[r²SCAN] BaF8Y2 in C2/m: computed lowest direct bandgap = 8.08 eV
[r²SCAN] SrFeSbO5 in C2/c: net spin moment = 0.00 μB/atom
[BSE on r2SCAN] Be2Sn2SbP3 in C2: linear dichroism at the Be 1s absorption edge = 1.53 Mb, energy of the first Be K-edge peak below the conduction band minimum (BSE) = -2.5 eV
[GGA-PBEsol] face-centered tetragonal In: shear modulus G = 9 GPa, Young's modulus = 24 GPa [measured: shear modulus 3.68 GPa (A6), Young's modulus 10.8 GPa (in tension)]
[r²SCAN] Si3Tc5(111) surface in I4/mcm: work function = 4.62 eV
[r²SCAN] ordered In0.5Al0.5BO3 in R-3: r2SCAN Boltzmann-transport lattice thermal conductivity κl along the best-conducting direction at 300 K = 20.17 W m-1 K-1
[r2SCAN+U] CaCoGe2O6 in C2/c: computed lowest direct bandgap = 2.62 eV, bandgap calculated with spin–orbit coupling (SOC) = 2.62 eV
[r2SCAN, intrinsic part, bands filled at 300 K] Ba3O7Os in P4/mbm: unconventional spin Hall conductivity (r²SCAN, spin polarisation along the spin flow) = 1 ħ/e S/cm, r2SCAN SHC = 5 ħ/e S/cm
[r²SCAN] Sn2SrZn2 in P21/m: V/N = 24.3 A^3/atom
[HSE] Cu2SeY2 in R-3m (remark: without scattering by electrons; metallic, and in good metals electrons carry most of the heat; the lattice part leaves out scattering by electrons, so may be too high): κL along a at 300 K (HSE06, BTE) = 3.17 W m-1 K-1, κ_lat along the b axis at 300 K from the phonon Boltzmann equation in HSE06 = 3.17 W m-1 K-1, phonon thermal conductivity along c at 300 K from Boltzmann transport calculations with the HSE06 hybrid functional = 1.86 W m-1 K-1, direction-averaged LTC in the isotopically pure limit at 300 K (phonon BTE at the HSE06 level) = 2.75 W m-1 K-1, largest principal value of the lattice thermal conductivity tensor at 300 K (HSE06, phonon BTE) = 3.17 W m-1 K-1
[AMSET without the carriers' screening of phonons (r2SCAN's bands fitted to HSE06's, with spin-orbit coupling)] Ag2AlBS4 in I-4: polar optical phonon (POP) fraction of intrinsic hole scattering at 600 K = 89 %, AMSET peak σS² along the most favorable axis divided by σS² along the least favorable axis at equal p-type doping and 600 K = 5.5, AMSET best-axis power factor S²σ at optimal hole doping at 600 K = 14.4 μW/(cm K²), AMSET electrical conductivity at 600 K for a hole concentration of 10¹⁹ cm⁻³ = 7 S/cm, hole drift mobility μ computed using AMSET at a carrier density of 10¹⁹ cm⁻³ and 600 K = 4 cm²/(V s)
[r2SCAN+U] KMnO4P in P-1: V/N = 15.0 A^3/atom
[r2SCAN+rVV10] Ca2Si3O8 in C2/m: density = 3.63 g/cm³, decomposition energy (negative if stable) = 135 meV/atom, E_coh per atom = 6.33 eV atom⁻¹
[a model fitted to full electron-phonon transport (PBEsol, on bands fitted to HSE06's, with spin-orbit coupling)] BiO3Sc in R3c: n-type PF_max (averaged over directions, model fitted to full electron-phonon matrix elements) = 5.9 μW/(cm K²)
[Boltzmann equation in r2SCAN] Sr3Ga3TaSi2O14 in P321: r2SCAN BTE coherent share of κ_lat at 300 K = 26.17 %, r2SCAN Boltzmann-transport lattice thermal conductivity anisotropy (highest/lowest direction) at 300 K = 1.66, lowest directional κL at 300 K (r2SCAN) = 1.44 W m-1 K-1, mean relative phonon linewidth at 300 K (BTE, r2SCAN) = 2.88 %, average lattice thermal conductivity at 300 K from the Boltzmann transport equation with r2SCAN = 1.76 W m-1 K-1
[r²SCAN] NbPZr in Pnma: V/N = 17.1 A^3/atom [measured: volume 17.08 Å³/atom (diffraction)]